Simulation summary

| crystal | symmetry | case | method | remark | result | experiment |
|---|---|---|---|---|---|---|
| Nb2NiS5 | No. 63 | (010) biaxial strain, ε = -1.5% | PBE+D3(BJ) | - | volume 18.3 A^3/atom | - |
| NbP | No. 109 | - | r2SCAN meta-GGA | without LO-TO splitting | maximum zone-center phonon frequency (no LO-TO splitting) 389 cm^-1 | highest zone-centre phonon = 389.2 cm⁻¹ (non-centrosymmetric body-centred tetragonal (NbAs type), single crystal, 300 K, polarized micro-Raman) |